Computed values

| Compound | Space group | System | Method | Remark | Result | experimental value |
|---|---|---|---|---|---|---|
| CsInBr3 | P-1 | Se substituting for Br (site 1 of 3), 1 in 18 | B1WC | doubtful | theoretical widest gap near the Fermi level 1.379 eV | - |
| TlInBr3 | R3 | - | r2SCAN meta-GGA | - | theoretical widest gap near the Fermi level 1.597 eV; theoretical gap between filled and empty levels 1.597 eV | - |
| InAl5P2As4 | P1 | S substituting for As (site 1 of 4), 1 in 8 | EV93 | - | theoretical widest gap near the Fermi level 1.762 eV; theoretical gap between filled and empty levels 0.000 eV | - |
| NiBaO2 | Cmcm | - | HSE12s | - | theoretical widest gap near the Fermi level 3.542 eV; theoretical gap between filled and empty levels 3.542 eV | - |
| CrSr2BaF8 | P-1 | neutral copper interstitial, 36-site supercell | r2SCAN meta-GGA | - | theoretical widest gap near the Fermi level 2.209 eV; theoretical gap between filled and empty levels 2.209 eV | - |
| Ti2ZrSe6 | - | neutral vacancy on the selenium sublattice (next to 1 Ti and 2 Zr) in a sheet, 27-site supercell | r2SCAN meta-GGA | - | theoretical widest gap near the Fermi level 0.735 eV; theoretical gap between filled and empty levels 0.000 eV | - |
| In3Ga5Se6S2 | Pm | neutral Se vacancy (site 5 of 6), 32-atom cell | HSE06+D3(BJ) | - | theoretical widest gap near the Fermi level 1.071 eV; theoretical gap between filled and empty levels 1.071 eV | - |
| Mg3CaO4 | Pmmm | neutral oxygen self-interstitial, 32-site supercell | DSH | - | theoretical widest gap near the Fermi level 7.832 eV; theoretical gap between filled and empty levels 7.832 eV | - |
| ordered In0.875Al0.125P0.5As0.5 | Pm | silicon dopant on an arsenic site (site 3 of 4), 25% Si substitution | HSE06 hybrid DFT | - | theoretical widest gap near the Fermi level 0.318 eV; theoretical gap between filled and empty levels 0.000 eV | - |
| SiC | P3m1 | tungsten dopant on a silicon site (site 1 of 5), sublattice concentration 1/20 | HSE06 hybrid DFT | - | theoretical widest gap near the Fermi level 1.156 eV; theoretical gap between filled and empty levels 0.140 eV; net spin moment of the cell 1.999 μB; largest spin moment on one atom 1.382 μB | undoped SiC (21R): band gap 2.85 eV (4 K, indirect, exciton energy gap (exciton binding energy not added)) |
| MoKCs2F6 | Fm-3m | neutral vacancy on the fluorine sublattice, 30-site supercell | r2SCAN meta-GGA | - | theoretical widest gap near the Fermi level 1.634 eV; theoretical gap between filled and empty levels 1.634 eV | - |
| Sn2CaSe3 | C2/m | - | HSE06 hybrid DFT | - | theoretical widest gap near the Fermi level 0.807 eV; theoretical gap between filled and empty levels 0.807 eV | - |
| GaLa2N3 | C2/c | zinc dopant on a gallium site, sublattice concentration 1/4 | LC-ωPBE | doubtful: a hybrid seldom loses a moment, so this one has probably kept a false state from its start | theoretical widest gap near the Fermi level 3.587 eV; theoretical gap between filled and empty levels 0.000 eV; net spin moment of the cell 0.000 μB; largest spin moment on one atom 0.000 μB | - |
| pyrite-type ZnO2 | - | - | evGW@r2SCAN | - | theoretical widest gap near the Fermi level 6.244 eV; theoretical gap between filled and empty levels 6.244 eV | ZnO2 (Pa-3): band gap 4.6 eV (nanostructure, optical absorption) |
| VRb2As2 | Ibam | - | HISS | - | theoretical widest gap near the Fermi level 1.117 eV; theoretical gap between filled and empty levels 1.117 eV; largest spin moment on one atom 1.898 μB | - |
| ordered Sn0.75Ge0.25S0.5Se1.5 | P3m1 | neutral vacancy on the selenium sublattice (site 6 of 6), 36-site supercell | r2SCAN+rVV10 | - | theoretical widest gap near the Fermi level 0.606 eV; theoretical gap between filled and empty levels 0.606 eV | - |
| Sn3BaO4 | P-62c | strontium dopant on a barium site, 25% Sr substitution | r2SCAN+D3(BJ) | - | theoretical widest gap near the Fermi level 2.154 eV; theoretical gap between filled and empty levels 2.154 eV | - |
| Sn2Ti2ZrS10 | P3m1 | neutral oxygen interstitial, 45-site supercell | optB88-vdW | - | theoretical widest gap near the Fermi level 0.203 eV; theoretical gap between filled and empty levels 0.203 eV | - |
| Zn6S3Se2Te | Cm | neutral vacancy on the sulfur sublattice (site 1 of 3), 36-site supercell | DD-PBE0 | - | theoretical widest gap near the Fermi level 2.177 eV; theoretical gap between filled and empty levels 2.177 eV | - |
| Ga4BAs5 | R3m | - | HSE06 hybrid DFT | - | theoretical widest gap near the Fermi level 0.675 eV; theoretical gap between filled and empty levels 0.675 eV | - |
| Ba2CaAl2P4 | C2/m | Sr substituting for Ba, 12.5% Sr | GGA-PBEsol | - | theoretical widest gap near the Fermi level 0.262 eV; theoretical gap between filled and empty levels 0.262 eV | - |
| Na2SrThTe4 | P2/m | - | LC-ωPBE | - | theoretical widest gap near the Fermi level 6.278 eV; theoretical gap between filled and empty levels 6.278 eV | - |
| Li2PbSnS2Se2 | C2 | - | HSE06 hybrid DFT | - | theoretical widest gap near the Fermi level 2.552 eV; theoretical gap between filled and empty levels 2.552 eV | - |
| melilite-type CoSr2Ge2O7 | - | neutral vacancy on the oxygen sublattice (next to 2 Ge), 48-site supercell | RS-DDH | - | theoretical widest gap near the Fermi level 4.694 eV; theoretical gap between filled and empty levels 4.694 eV; net spin moment of the cell 12 μB; largest spin moment on one atom 2.613 μB | - |